Calculated properties

Formula  Symmetry  Case  Functional  Remark  Result  experiment
Mn(CO3)(O2)  P1  -  r2SCAN+U+rVV10  -  in-plane effective electron mass m*_e,∥ 5.0 mₑ; electron effective mass for density of states calculations 4.8 mₑ; N_C (300 K) 2.7e+20 cm^-3; energy separation to the next conduction band of the same spin 0.22 eV; energy separation to the opposite-spin conduction band minimum 2.94 eV; hole eff. mass 2.4 mₑ  -
skutterudite rhodium triantimonide  -  -  revTPSS  -  E_f -0.38 eV per atom  formation enthalpy -140 kJ/mol (by direct synthesis calorimetry)
Ta2Rh2InSb  I-42d  -  HSE06 + SOC  -  undoped Seebeck coefficient at 600 K in the density-of-states scattering model -292 μV K⁻¹  -
TiAu3Zn5  P63/mcm  -  r²SCAN  -  electric field gradient (EFG) V_zz at gold nuclei -21.2 ×10²¹ V/m²; asymmetry parameter of the electric field gradient at Au 0.55  -
La2CoN3  Immm  -  r2SCAN + SOC  -  magnetocrystalline anisotropy constant 0.013 MJ/m³; MAE 0.0074 meV per magnetic atom; magnetic anisotropy field H_K 0.12 T; hardness parameter κ 0.46; BH_max limit 15 kJ/m³  -
La6CoRh2Au  R3  197Au Mössbauer spectrum  r²SCAN  -  Au quadrupole splitting -1.73 mm/s; electric field gradient (EFG) V_zz at gold nuclei -16.3 ×10²¹ V/m²; asymmetry parameter of the electric field gradient at Au 0.00  -
GeBi2Te4 on Sb2Te2Se  -  -  HSE06 with a spin-orbit shift  -  theoretical E_g(Sb2Te2Se) 0.762 eV; theoretical E_g(GeBi2Te4) 0.532 eV  -
Hf6MnCo5  Cmmm  -  r2SCAN + SOC  -  m_orb(Mn) for M ∥ a 0.002 μB  -
VIr2Pt  Ama2  -  r²SCAN  -  electric field gradient (EFG) V_zz at platinum nuclei 4.16 ×10²¹ V/m²; asymmetry parameter of the electric field gradient at Pt 0.11  -
R-3m GeSb2Te4(0001) on Fdd2 Sr3P4(010)  -  -  r2SCAN+rVV10 with HSE06 band edges  this method missed its lab check  ΔE_v (GeSb2Te4 relative to Sr3P4) 0.35 eV; ΔE_c (GeSb2Te4 relative to Sr3P4) -1.03 eV  -
Sr2Bi3  Pnna  -  r2SCAN + SOC  The undoped crystal's own electrons and holes change the coefficient by 10 μV/K or more up to 10²¹ per cm³ at 300 K, up to 10²¹ at 600 K and up to 10²¹ at 900 K, and the second set's often at heavier doping and lower temperature too. Those values, of which some even have their sign reversed, hang on the overlap, and on giving electrons and holes the same relaxation time. r2SCAN can close a real gap. HSE06 gives these bands no gap  undoped Seebeck coefficient at 300 K in the density-of-states scattering model -8 μV K⁻¹  -
amorphous Sr0.9Nb0.1O1.15 on GaP  -  -  r2SCAN with hybrid band edges  a learned potential made the glass; this method failed its lab check  electron barrier height 0.679 eV  -
Ca6IrAu2  P21/c  197Au Mössbauer spectrum  r²SCAN  -  Au quadrupole splitting 0.94 mm/s; electric field gradient (EFG) V_zz at gold nuclei 8.02 ×10²¹ V/m²; asymmetry parameter of the electric field gradient at Au 0.84  -
Cs2KAu3As2  R-3m  -  r2SCAN+rVV10  -  electric field gradient (EFG) V_zz at gold nuclei -50.7 ×10²¹ V/m²; asymmetry parameter of the electric field gradient at Au 0.17; Au quadrupolar coupling constant C_Q (absolute value) 670 MHz; frequency of the uppermost Au NQR line 337 MHz  -
FePd3Cu2  P4/mmm  -  r2SCAN + SOC  -  orbital moment μ_L of Fe for spins parallel to the c axis 0.054 μB; m_orb(Fe) for M ∥ a 0.042 μB  -
NaCdSbS3  C2/c  -  r²SCAN  -  polaron-renormalised hole mass 2.4 mₑ  -
Sb2Te5  C2/m  conduction electrons  HSE06 + SOC  -  maximum PF/τ at 600 K 30 ×10¹⁰ W/(m K² s); maximum PF/τ at 900 K 52 ×10¹⁰ W/(m K² s)  -
Sc3Au2Zn2  Cmmm  -  r²SCAN  -  electric field gradient (EFG) V_zz at gold nuclei 15.4 ×10²¹ V/m²; asymmetry parameter of the electric field gradient at Au 0.05; Au quadrupolar coupling constant C_Q (absolute value) 204 MHz; frequency of the uppermost Au NQR line 102 MHz  -
Mg6CdZnO8  P4/mmm  -  r2SCAN + SOC  -  σ/τ at zero doping and T = 900 K 1.8e-05 ×10¹⁸ per Ω m s  -
Ca2RuIrGe2  Ibam  -  r²SCAN  -  electric field gradient (EFG) V_zz at iridium nuclei -14.0 ×10²¹ V/m²; asymmetry parameter of the electric field gradient at Ir 0.99; Ir quadrupolar coupling constant C_Q (absolute value) 277 MHz; frequency of the uppermost Ir NQR line 160 MHz  -
Mg3Ir2Ga  Fd-3m  193Ir Mössbauer spectrum  r²SCAN  -  Ir quadrupole splitting -2.57 mm/s; electric field gradient (EFG) V_zz at iridium nuclei -16.7 ×10²¹ V/m²; asymmetry parameter of the electric field gradient at Ir 0.00  -
LaEuIr2B2N2  P4mm  193Ir Mössbauer spectrum  r²SCAN  -  Ir quadrupole splitting 6.63 mm/s; electric field gradient (EFG) V_zz at iridium nuclei 43.0 ×10²¹ V/m²; asymmetry parameter of the electric field gradient at Ir 0.00  -
Cs2PtPo2  Immm  -  r2SCAN shifted to the HSE06 gap + SOC  -  linear absorption coefficient (direct transitions, 589 nm) 17 per μm  -
Ti2Co3Ge  P63/mmc  -  r2SCAN + SOC  -  orbital moment μ_L of Ti for spins parallel to the c axis -0.007 μB; orbital moment μ_L of Co for spins parallel to the c axis 0.029 μB; m_orb(Ti) for M ∥ a -0.012 μB; m_orb(Co) for M ∥ a 0.031 μB  -
NbRuPtGa  I-4m2  -  r²SCAN  -  electric field gradient (EFG) V_zz at platinum nuclei 4.11 ×10²¹ V/m²; asymmetry parameter of the electric field gradient at Pt 0.00  -
Ni9ZnAs2  I4/mmm  -  r2SCAN + SOC  -  magnetocrystalline anisotropy constant 0.29 MJ/m³; MAE 0.048 meV per magnetic atom  -
Eu2GeSe4  P21/m  -  r2SCAN+U  -  θ_CW -4.8 K  -
AuSeO4  P-1  T/K = 300  r2SCAN+rVV10  -  frequency at which the normalised accumulated lattice thermal conductivity reaches 90% 160 cm^-1  -
melilite-type Ba2MgGe2O7  -  fluorine atom occupying an oxygen lattice site, 4e site at (0.36, 0.86, 0.73), most favorable growth conditions for the defect  r2SCAN with HSE06 band edges  -  ΔH_f (E_F = E_VBM + E_g/2) 0.44 eV  -
Sr2BN2Br  R-3m  T/K = 300  r²SCAN  -  frequency at which the normalised accumulated lattice thermal conductivity reaches 50% 70 cm^-1; frequency at which the normalised accumulated lattice thermal conductivity reaches 90% 126 cm^-1  -
Hf3ZrO8  I-42m  hafnium vacancy defect, Wyck. 4d, x/a = 0, y/b = 0.5, z/c = 0.25  r2SCAN with HSE06 band edges  From another starting structure this defect rearranged the whole cell, so a lower form exists, its energies are upper limits, and its levels may be wrong  unpaired electron count at charge 0 0.00; unpaired electron count at charge -1 1; unpaired electron count at charge -2 0.00  -
AuSn2As3  Cc  -  r2SCAN+rVV10  -  electric field gradient (EFG) V_zz at gold nuclei 9.97 ×10²¹ V/m²; asymmetry parameter of the electric field gradient at Au 0.77; Au quadrupolar coupling constant C_Q (absolute value) 132 MHz; frequency of the uppermost Au NQR line 72.2 MHz  -